According to WC, IrCo [R-3m] (-0.8% biaxial strain in the (0001) plane) has a near-Fermi-level density of states (DOS, window half-width ≈ 0.4 eV) of 1.272 states/eV per atom and a maximum local spin moment of 1.413 μ_B.

At the LAK level, orthorhombic La₄Mn₃FeSi₄ [Pmm2] (-1.5% biaxial strain in the (001) plane) shows a near-Fermi-level density of states (DOS, window half-width ≈ 0.4 eV) of 0.766 states/eV per atom, a spin polarization around the Fermi energy of -30.33 % and a maximum local spin moment of 2.925 μ_B.

According to rev-vdW-DF2, trigonal Pb₂Si₄C₃Ge₃ [P3m1] has a near-Fermi-level density of states (DOS, window half-width ≈ 0.4 eV) of 0.217 states/eV per atom.

According to PBE, hexagonal YCr₆Ge₆ [P6/mmm] has a near-Fermi-level density of states (DOS, window half-width ≈ 0.4 eV) of 0.787 states/eV per atom.

According to r2SCAN, TiHfCN [Cm] (-1.5% uniaxial strain along [010]) has a near-Fermi-level density of states (DOS, window half-width ≈ 0.4 eV) of 0.263 states/eV per atom.

According to optB88-vdW, orthorhombic V₂Mo₂Ge₃Si₅ [Amm2] (on the lattice of Nb2Mo2Ge3Si5) has a near-Fermi-level density of states (DOS, window half-width ≈ 0.4 eV) of 0.413 states/eV per atom.

At the PBEsol level, monoclinic HfZrTa₃NbC₆ [Cm] (+0.75% uniaxial strain along [001]) shows a near-Fermi-level density of states (DOS, window half-width ≈ 0.4 eV) of 0.300 states/eV per atom, an energy difference ΔE with respect to the unstrained lattice of 0.895 meV/atom and a uniaxial normal stress (compression negative) of 3.618 GPa.

At the r2SCAN level, orthorhombic CuInSnO₄ [Pmc2₁] (at 5 GPa) shows a near-Fermi-level density of states (DOS, window half-width ≈ 0.4 eV) of 0.174 states/eV per atom.

According to SCAN, orthorhombic PdSe₂ [Pbca] has a near-Fermi-level density of states (DOS, window half-width ≈ 0.4 eV) of 0.557 states/eV per atom.

According to WC, cubic Mn₂TiO₄ [Fd3̄m] (on the lattice of Fe2TiO4) has a near-Fermi-level density of states (DOS, window half-width ≈ 0.4 eV) of 0.208 states/eV per atom, a spin polarization around the Fermi energy of 16.71 % and a maximum local spin moment of 4.291 μ_B. When unstrained Mn2TiO4 (α, P4122) is measured, the ordered moment is 4.8 μB (for Mn, Mn II and Mn III sites, neutron diffraction).

According to GFN1-xTB (tight binding), orthorhombic TaW₃S₈ [Pmm2] (+1% biaxial strain in the (010) plane) has a near-Fermi-level density of states (DOS, window half-width ≈ 0.4 eV) of 0.289 states/eV per atom, an energy difference ΔE with respect to the unstrained lattice of 2.493 meV/atom and a direction-averaged in-plane stress σip (positive for tension) of 2.209 GPa.

At the r2SCAN level, hexagonal W₅Ge₃ [P6₃/mcm] (+1% biaxial strain in the (10-10) plane) shows a near-Fermi-level density of states (DOS, window half-width ≈ 0.4 eV) of 0.659 states/eV per atom.

At the LDA level, delta3-MoN (+0.75% biaxial strain in the (0001) plane) shows a near-Fermi-level density of states (DOS, window half-width ≈ 0.4 eV) of 0.389 states/eV per atom, an energy difference ΔE with respect to the unstrained lattice of 2.205 meV/atom and a direction-averaged in-plane stress σip (positive for tension) of 4.919 GPa.

At the PBE level, γ-Nb₅Si₃ (remark: doubtful: the average over energy may be far from the value at the Fermi level itself, and can even change the other way) shows a near-Fermi-level density of states (DOS, window half-width ≈ 0.4 eV) of 0.687 states/eV per atom.

According to revTPSS, orthorhombic CrFePtNi [Pmm2] (+1.5% biaxial strain in the (100) plane) has a near-Fermi-level density of states (DOS, window half-width ≈ 0.4 eV) of 0.914 states/eV per atom and a maximum local spin moment of 2.873 μ_B.

At the r2SCAN level, orthorhombic perovskite LaMnO₃ (+1.6% biaxial strain in the (001) plane) shows a near-Fermi-level density of states (DOS, window half-width ≈ 0.4 eV) of 0.115 states/eV per atom, a spin polarization around the Fermi energy of 99.99 %, a maximum local spin moment of 3.777 μ_B, an energy difference ΔE with respect to the unstrained lattice of 4.085 meV/atom and a direction-averaged in-plane stress σip (positive for tension) of 3.701 GPa. Measurements on unstrained LaMnO3 (orthorhombic perovskite, Pnma) find an ordered moment of 3.87 μB (powder, for Mn, earlier experiment).

At the AM05 level, T2-Mo₅B₂Si shows a near-Fermi-level density of states (DOS, window half-width ≈ 0.4 eV) of 0.615 states/eV per atom.

At the AM05 level, Ti2NbVS8 [Pmmm] shows a near-Fermi-level density of states (DOS, window half-width ≈ 0.4 eV) of 0.479 states/eV per atom and a maximum local spin moment of 0.001 μ_B.

According to revPBE, trigonal Ti₈Mo₄CN₃ [P3̄m1] has a near-Fermi-level density of states (DOS, window half-width ≈ 0.4 eV) of 0.891 states/eV per atom.

According to rev-vdW-DF2, orthorhombic Nb₂WMoS₈ [Pmm2] (+3% biaxial strain in the (010) plane) has a near-Fermi-level density of states (DOS, window half-width ≈ 0.4 eV) of 0.412 states/eV per atom, an energy difference ΔE with respect to the unstrained lattice of 25.09 meV/atom and a direction-averaged in-plane stress σip (positive for tension) of 7.066 GPa.

According to LDA, rhombohedral Zr₃Si₄C₃Ge₄ [R3m] has a near-Fermi-level density of states (DOS, window half-width ≈ 0.4 eV) of 0.453 states/eV per atom.

At the vdW-DF-C09 level, NbPCl [P-6m2] shows a near-Fermi-level density of states (DOS, window half-width ≈ 0.4 eV) of 0.651 states/eV per atom.

At the r2SCAN level, hexagonal MoAs [P6₃/mmc] shows a near-Fermi-level density of states (DOS, window half-width ≈ 0.4 eV) of 0.472 states/eV per atom.

According to PBEsol, tetragonal Sr₂Cu₃O₄Br₂ [I4/mmm] (+1% uniaxial strain along [001], other dimensions held) has a near-Fermi-level density of states (DOS, window half-width ≈ 0.4 eV) of 0.250 states/eV per atom, a spin polarization around the Fermi energy of 10.15 %, a maximum local spin moment of 0.453 μ_B, an energy difference ΔE with respect to the unstrained lattice of 0.124 meV/atom and a uniaxial normal stress (compression negative) of 0.432 GPa.

According to PBEsol, orthorhombic Ca₂RuO₄ [Cmce] (+2% biaxial strain in the (001) plane, other dimensions held) has a near-Fermi-level density of states (DOS, window half-width ≈ 0.4 eV) of 0.412 states/eV per atom, a spin polarization around the Fermi energy of -14.02 % and a maximum local spin moment of 0.907 μ_B. In the lab, Ca2RuO4 (Pbca) shows an ordered moment of 1.3 μB (for Ru, by neutron diffraction, on a powder).

At the r²SCAN+rVV10 level, hexagonal ordered Ta₀.₅Nb₀.₅C [P6̄] shows a near-Fermi-level density of states (DOS, window half-width ≈ 0.4 eV) of 0.452 states/eV per atom.

According to r2SCAN, rhombohedral Fe₂ScIn₃S₈ [R3̄m] (+1.5% biaxial strain in the (0001) plane) has a near-Fermi-level density of states (DOS, window half-width ≈ 0.4 eV) of 0.344 states/eV per atom, a spin polarization around the Fermi energy of -99.92 % and a maximum local spin moment of 3.454 μ_B.

At the WC level, hexagonal FeSb [P6₃/mmc] (spins alternating (0001) planes) shows a near-Fermi-level density of states (DOS, window half-width ≈ 0.4 eV) of 1.282 states/eV per atom and a maximum local spin moment of 0.000 μ_B.

At the PBE+D3(BJ) level, monoclinic Mo₃ReS₅Se₃ [Pm] shows a near-Fermi-level density of states (DOS, window half-width ≈ 0.4 eV) of 0.261 states/eV per atom.

According to rev-vdW-DF2, Ba2Ni5Ge4 [C2/m] (-1.6% biaxial strain in the (010) plane) has a near-Fermi-level density of states (DOS, window half-width ≈ 0.4 eV) of 0.588 states/eV per atom.

At the PBEsol level, monoclinic ordered SnS₁.₂₅Te₀.₇₅ [Cm] shows a near-Fermi-level density of states (DOS, window half-width ≈ 0.4 eV) of 0.266 states/eV per atom.

At the PBE level, Co3Sn2S2 [R-3m] (spins alternating (0001) planes) shows a near-Fermi-level density of states (DOS, window half-width ≈ 0.4 eV) of 0.588 states/eV per atom, a maximum local spin moment of 0.280 μ_B and an energy relative to the ferromagnetically initialized state of 11.41 meV per Co atom. Experiment gives Co3Sn2S2 (rhombohedral shandite-type, kagome Co layers, R-3m) an ordered moment of 0.32 μB (single crystal, for Co, 2 K, bulk magnetization).